DFT results

| formula | symmetry | method | remark | result | measured |
|---|---|---|---|---|---|
| ZnInAl2As3Se | Pm | HSE06 | - | calculated lowest direct bandgap 1.75 eV; calculated band-gap energy (incl. SOC) 1.68 eV; D_calc 4.59 g/cm^3; formation energy with respect to competing phases 24 meV/atom | - |
| praseodymium borate | P-1 | HSE06 | 4f levels left out | calculated lowest direct bandgap 6.81 eV | - |
| thiogallate-type cadmium thioaluminate | - | HSE06 | - | calculated lowest direct bandgap 4.00 eV | band gap 3.94 eV (single crystal, 85 K, transmittance and reflectance) |
| LiBeN | P4/nmm | HSE06 | - | calculated lowest direct bandgap 5.38 eV | - |
| ScRh(BO3)2 | R-3 | HSE06 | - | calculated lowest direct bandgap 3.86 eV | - |
| Cu2AlBSe4 | I-4 | HSE06 | - | calculated lowest direct bandgap 2.64 eV; calculated band-gap energy (incl. SOC) 2.59 eV | - |
| fluorite-type barium bromide | - | HSE06 | - | calculated lowest direct bandgap 5.91 eV | - |
| Bi8SiF6 | C2/c | HSE06 | - | calculated lowest direct bandgap 0.65 eV | - |